Computed values

LiBiS2 (P3m1) | PBE | volume: 23.9 Å³ per atom
CaEuAs2 (P-6m2, #187) | r2SCAN | net moment: 1.69 μB per atom
RaBaZrPoO6 (R3, #146) | HSE06 | energy of formation: -2.53 eV per atom
Os2SbAsTe2 (P2_1, #4) | HSE06 | calculated band gap: 1.76 eV
ordered Ga0.25Al0.75As (P-4m2, #115) | r2SCAN+rVV10 | net moment: 0.00 μB per atom
TlSrI3 (Pnma, #62) | an optimally tuned hybrid (PBE-based) | tuned share of exact exchange at short range: 43.8 % | spread of the Wannier function that it's tuned on: 3.35 Å²
Ag2CoCrO4 (P-3m1, #164) | r2SCAN | density: 7.15 g/cm³ | energy above competing phases: 8 meV/atom | cohesive energy: 4.49 eV/atom
Ba3Lu4O9 (R32) | r2SCAN | volume: 16.3 Å³ per atom [lab value: Ba3Lu4O9 (R3): volume = 16.24 Å³/atom (diffraction)]
Cs4NiAu3O (Cm) | PBE | volume: 38.5 Å³ per atom
PdSnF6 (R-3, #148) | r2SCAN | largest atomic moment: 1.46 μB | magnetisation: 0.00 T | lead of parallel spins over the best other order: -5 meV per magnetic atom
MoMnSi (Cmcm, #63) | r2SCAN | largest atomic moment: 2.09 μB | magnetisation: 0.00 T | size of the spin polarisation at Fermi level: 0.0 % | lead of parallel spins over the best other order: -5 meV per magnetic atom
KFeMo2O8 (P-3m1, #164) | r2SCAN | net moment: 0.00 μB per atom
vacancy-ordered double perovskite Rb2PtBr6 (Fm-3m, #225) | r2SCAN | density: 4.82 g/cm³ | energy above competing phases: -123 meV/atom | cohesive energy: 2.88 eV/atom
K2OsTaO6 (Fm-3m, #225) | r2SCAN | net moment: 0.00 μB per atom
AcCrAsF (P4/nmm, #129) | r2SCAN | largest atomic moment: 3.54 μB | magnetisation: 0.00 T | size of the spin polarisation at Fermi level: 0.0 % | lead of parallel spins over the best other order: -621 meV per magnetic atom
rock-salt EuTe | HSE06 | calculated band gap: 0.75 eV [lab value: optical gap = 2.0 eV (300 K, absorption edge, Eu 4f to 5d)]